Calculated properties

ordered Ga0.4Al0.6N (No. 12), C(N) (site 2 of 3), 1 in 20; r²SCAN; length of lattice vector a: 9.247 Å; unit cell dimension b: 4.107 Å; c-axis length: 6.538 Å; avg. dopant–NN distance (6 neighbors): 2.066 Å; relative change in volume per atom: 0.778 %
Mg3Sc3Pd2Au, (10-10)-oriented film, about 12 Å thick (on the ordered crystal's own axes), with Cd for the outermost Mg; GGA-PBEsol; near-Fermi-level density of states (DOS, window half-width ≈ 0.2 eV): 0.913 states/eV per atom
Ba2Ir3O9 (No. 197), P(O) (site 2 of 2), 1 in 18; r²SCAN; near-Fermi-level density of states (DOS, window half-width ≈ 0.4 eV): 0.471 states/eV per atom
ScCuOS (No. 129), (101) surface, 13.2 Å film; HSE; VBM depth below vacuum: 5.07 eV
MnFe3PtPd, (110) film, about 8 Å thick (on the ordered crystal's own axes); vdW-DF2 (remark: doubtful); work function: 5.23 eV
Bi4Ge3O12 (I-43d), Mg substituting for Ge, 1 in 6; HSE; calculated largest eigenvalue gap in the neighborhood of the Fermi level: 3.942 eV; calculated electronic gap between occupied and empty levels: 0.510 eV; M_tot per cell: 2 μB; maximum site-projected spin moment: 0.160 μB; vs measured: undoped Bi4Ge3O12 (eulytite, I-43d): band gap = 4.1 eV (298 K, approximate value)
AgGaP2Se6 (No. 5); rev-vdW-DF2; cell volume per atom: 23.8 Å³/atom; vs measured: AgGaP2Se6 (P-31c): volume = 23.44 Å³/atom (diffraction)
ordered Hf0.5Zr0.5Ta0.5Nb0.5Sn (No. 5); PET-OMat-S (machine-learned potential); Hill shear modulus: 38.66 GPa; Young's modulus (Voigt–Reuss–Hill average): 105.3 GPa; HfZrNb2Sn2–HfZrTa2Sn2 mixing energy (I4mm endmembers as reference): -1.070 meV/atom; ν (Hill average): 0.362; longitudinal acoustic velocity (polycrystalline average): 4.189 km s⁻¹; aggregate shear-wave velocity V_S: 1.950 km s⁻¹
L12 TaRh3 (No. 221), Pb(Ta), 1 in 8; r2SCAN+rVV10; substitution energy E_sub: 2.46 eV
Ca2Cu2Sn (No. 15), (010) surface, 8.4 Å film; r²SCAN; calculated bandgap energy: 0.00 eV
Ru, Au(Ru), 1 in 36; r²SCAN; near-Fermi-level density of states (DOS, window half-width ≈ 0.4 eV): 0.768 states/eV per atom
ZrMnIrGe (No. 216); HSE; length of lattice vector a: 6.186 Å; volumetric mass density: 11.54 g/cm³; average nearest-neighbor distance ⟨d_NN⟩: 2.678 Å; average nearest-neighbor distance around Ge (CN = 8): 2.678 Å
Fr2N2Br (No. 12), (010) surface, 9.9 Å film; optPBE-vdW; calculated bandgap energy: 0.00 eV
RbKCaH4 (No. 107), (100) surface, 8.8 Å film; HSE12s; calculated smallest valence-to-conduction band gap at the same k-point: 4.083 eV
Cr2GaC MAX phase (No. 194); HSE; near-Fermi-level density of states (DOS, window half-width ≈ 0.4 eV): 0.343 states/eV per atom
Ca3V2O8 (No. 12), Ti(V), 1 in 8; GGA-PBEsol; M_tot per cell: 0.999 μB; maximum site-projected spin moment: 0.299 μB
Cu3VSeS3 (No. 160); MACE-MPA-0+D3(BJ) (machine-learned potential); ΔH_f: -0.55 eV per atom
Pd5O8 (No. 216); MACE-MPA-0 (machine-learned potential); ΔH_f: -0.43 eV per atom
SnTaO3 (No. 5), (100) surface, 5.2 Å film; r²SCAN; conduction band minimum below the vacuum level: 4.31 eV
Ag3BiSe4 (No. 121), Mg(Ag) (site 1 of 2), 1 in 12; GGA-PBEsol; substitution energy E_sub: -2.23 eV
LaCrOSe2 (No. 12), (010) surface, 5.8 Å film; GGA-PBEsol; magnetic moment per atom: 0.73 Bohr magnetons per atom
Ti2VSn (P4/mmm), (110) surface, 11.7 Å film; GGA-PBEsol; average nearest-neighbor distance ⟨d_NN⟩: 2.672 Å; extent of the slab's atomic coordinates along the surface normal: 10.03 Å; closest atom–atom distance: 2.535 Å
ordered W0.25Mo0.75 (No. 223), Va(W)×, 32-atom cell, W-rich; r²SCAN; formation energy: 3.32 eV
Hf2ZrS4Se2 (No. 8), 2D sheet, 2 layers; rVV10 (remark: doubtful); m_e*: 0.44 m₀
ordered In0.25Al0.75As0.5Sb0.5 (No. 160); DFT-LDA; calculated smallest valence-to-conduction band gap at the same k-point: 0.332 eV
Mn2Fe2Co (No. 69); HSE (remark: doubtful: it includes the strain energy of another functional's geometry); ΔH_f: 0.46 eV per atom
ZrNbVGe6 (No. 3); r2SCAN+SOC; calculated bandgap energy: 0.00 eV
WCoPt2 (I4/mmm); GGA-PBEsol; lowest zone-centre optic mode frequency (negative when imaginary): 73.77 cm^-1
Ni6AgS8 (R-3), neutral S interstitial, 30-atom cell; HSE; near-Fermi-level density of states (DOS, window half-width ≈ 0.4 eV): 0.343 states/eV per atom
ordered Cd0.2Zn0.8Se0.6Te0.4 (No. 44), (010) surface, 4.2 Å film; N12-SX; VBM depth below vacuum: 5.40 eV
NbNiAs, (100)-oriented film, about 9 Å thick; MS1; work function: 4.83 eV
SiBiTe3 (No. 162), 2D sheet, 1 layer; r2SCAN+rVV10; m_e*: 0.14 m₀